First-principles data

Task: estimate the DFT (r2SCAN) result for SrCd<sub>3</sub>O<sub>4</sub> in Pm-3m, #221.
Answer: theoretical energy gap 0.2 eV

Q: What does DFT (LDA) give for In<sub>3</sub>Se<sub>2</sub>S<sub>2</sub> in C2/m, #12 (remark: doubtful: it includes the strain energy of another functional's geometry)?
A: The heat of formation is -0.6 eV/atom.

Task: estimate the DFT-PBEsol result for LiYPdPb in F-43m, #216 (remark: without LO-TO splitting).
Answer: highest-frequency Γ mode without LO–TO splitting 322 cm⁻¹

Q: What does HSE12 give for CV<sub>2</sub> in P-3m1, #164?
A: The theoretical energy gap is 0.0 eV.
Experimentally, VC0.5 (alloy, orthorhombic, Pbcn) has a band gap of 0 eV (a metal, no gap).

Task: estimate the r2SCANh result for GaAl<sub>2</sub>BN<sub>4</sub> in I-42m, #121 (biaxially strained by -3% in the (001) plane, cell otherwise fixed).
Answer: theoretical minimum direct energy gap 4.506 eV

Task: estimate the DFT (r2SCAN) result for WGe<sub>2</sub> in I4/mmm, #139 (biaxially strained by +2% in the (001) plane, cell otherwise fixed).
Answer: average distance from each atom to its closest neighbor 2.678 Å, min. W–1NN distance 2.738 Å and distance from tungsten to the furthest atom in its first coordination sphere 2.766 Å

Task: estimate the TM result for Ru<sub>2</sub>ZrGe in P4/mmm, #123.
Answer: theoretical energy gap 0.0 eV

Task: estimate the BEEF-vdW result for α-GeSe.
Answer: volume 26 Å³/atom
When GeSe (Pnma) is measured, the volume is 22.91 Å³/atom (diffraction).